DFT results

r2SCAN predicts that MgY2SiN4 in I-42m, No. 121 has an elastic Debye temperature θD of 405.9 K.
PBEsol gives Pt3Mg in I4/mmm, No. 139 an elastic Debye temperature θD of 288.7 K.
PBEsol gives KAlBiH in P3m1, No. 156 an elastic Debye temperature θD of 208.0 K.
r2SCAN predicts that FePtSe4 in P21/c, No. 14 (at the lattice parameters of FeNiSe4) has an elastic Debye temperature θD of 348.0 K.
PBEsol gives Be2Zn2S3Se in P3m1 an elastic Debye temperature θD of 422.3 K.
PBEsol gives LiAl2NbO6 in R3, No. 146 an elastic Debye temperature θD of 689.7 K.
SevenNet-0 (machine-learned potential) predicts that Mo3Pt5 in Cmmm, No. 65 has an elastic Debye temperature θD of 261.0 K.
rVV10 predicts that TiNi2Zn in P4/mmm, No. 123 has an elastic Debye temperature θD of 357.5 K.
PET-OMat-S (machine-learned potential) predicts that Cs2FeF5 in P4/mmm, No. 123 has an elastic Debye temperature θD of 202.6 K.
PBEsol gives Ni8As2P in C2/m, No. 12 an elastic Debye temperature θD of 363.6 K.
r2SCAN gives YInHf2O7 in Imma, No. 74 an elastic Debye temperature θD of 470.8 K.
PBEsol gives SrLi2Pt in Cmcm, No. 63 an elastic Debye temperature θD of 204.0 K.
HSE06 gives TaCoSi in R-3m, No. 166 an elastic Debye temperature θD of 443.3 K.
EAM (force field) predicts that Ti3Mo5 in Pbam, No. 55 has an elastic Debye temperature θD of 399.6 K.
PBEsol gives NaBiS2 in R3m, No. 160 an elastic Debye temperature θD of 218.3 K.
PBEsol predicts that Sc2SbTe in Pmmn, No. 59 (at the lattice parameters of Sc2SbSe) has an elastic Debye temperature θD of 329.1 K.
rigid-ion Morse (force field) gives SrMg2Ti2O7 in Cm, No. 8 (Cm chemical order, 50% hetero-pairs) an elastic Debye temperature θD of 551.3 K.
SOGGA11 gives LiCa2AgP2 in P-6m2 an elastic Debye temperature θD of 379.1 K.
PET-OMat-S (machine-learned potential) predicts that LuFeSi in P-62m, No. 189 has an elastic Debye temperature θD of 337.6 K.
PET-OMat-S (machine-learned potential) gives InGa6P4Sb3 in Cm an elastic Debye temperature θD of 296.2 K.
Experimentally, TaSi2 (P6222) has a Debye temperature of 552 K (from elastic constants, resonant ultrasound). PBEsol predicts that TaSi2 in Cmcm has an elastic Debye temperature θD of 379.3 K.
PBEsol gives Pb2Sn3O8 in C2/m, No. 12 an elastic Debye temperature θD of 281.1 K.
PBEsol predicts that In4GaPAs4 in Imm2, No. 44 has an elastic Debye temperature θD of 261.8 K.
PBEsol gives Rb2Sb2TeSe3 in P1, No. 1 an elastic Debye temperature θD of 110.9 K.